C10H5IO3 (P-1): theory against experiment

Volume
- calculated, r2SCAN+rVV10: 11.26 Å³/atom
- expt.: 11.69 Å³/atom (100 K, diffraction)